{"compound": "bismuth gallium oxide BiGaO3", "space_group": "Pnma", "method": "r2SCAN+D3(BJ)", "volume per atom [Å³/atom]": 11.6}
{"compound": "Ru2CoNi2Al5", "space_group": "P4mm", "system": "neutral Ni vacancy (14-fold site), 40-atom cell", "method": "HSE06", "mean density of states in a window of roughly ±0.4 eV centred on E_F [states/eV per atom]": 0.264}
{"compound": "BaAg5Ga2", "space_group": "Immm", "method": "r2SCAN+D4", "volume per atom [Å³/atom]": 21.1}
{"compound": "molybdenum iron boride", "space_group": "P4/mbm", "method": "MGGAC", "mean density of states in a window of roughly ±0.4 eV centred on E_F [states/eV per atom]": 0.457, "spin polarisation of the electronic states near the Fermi level [%]": 6.38, "largest atomic spin magnetic moment [μB]": 2.274}
{"compound": "manganese platinum oxide MnPt3O8", "system": "two-dimensional crystal", "method": "r²SCAN", "cell parameter a [Å]": 6.105, "out-of-plane distance between the outermost atoms [Å]": 1.942}
{"compound": "WSSe", "space_group": "Pnma", "method": "DD-r2SCANH", "calculated largest spacing between adjacent energy levels near the Fermi level [eV]": 1.552, "calculated HOMO-LUMO gap [eV]": 1.552, "experimental value": "WSSe (P3m1): optical gap = 1.89 eV (film, 1 layer, 4 K, reflectance contrast and photoluminescence)"}
{"compound": "Ni3Ag3Sn2", "space_group": "Pmm2", "system": "neutral Ni vacancy (site 1 of 2), 32-atom cell, from the pure elements", "method": "PET-OMat-S (machine-learned potential)", "formation energy [eV]": 0.28}
{"compound": "strontium gold phosphide SrAuP", "space_group": "P-6m2", "system": "(11-20) slab, thickness t = 4.3 Å", "method": "r²SCAN", "surface energy per unit area [J/m^2]": 0.87}
{"compound": "Mo3Se5Te3W", "space_group": "Pm", "system": "neutral selenium antisite on the tellurium site (site 3 of 3), calculated in a cell of 24 atoms", "method": "HSE03", "calculated largest spacing between adjacent energy levels near the Fermi level [eV]": 1.107, "calculated HOMO-LUMO gap [eV]": 1.107}
{"compound": "V-W compound V4W5", "space_group": "I4/mmm", "system": "neutral vanadium antisite on the tungsten site (14-fold site), supercell of 27 atoms, under tungsten-rich conditions", "method": "vdW-DF2", "remark": "doubtful: it includes the strain energy of another functional's geometry", "formation energy [eV]": -0.11}
{"compound": "Mg2CuGaSe4", "space_group": "I-42m", "system": "Cl substituting for Se, 1 in 20", "method": "PBEsol", "total spin magnetic moment of the cell [μB]": 0.926, "largest atomic spin magnetic moment [μB]": 0.217}
{"compound": "Hf2N2O", "space_group": "P21/m", "system": "(010) surface, 3.4 Å film", "method": "PBEsol", "calculated band gap E_g [eV]": 2.10}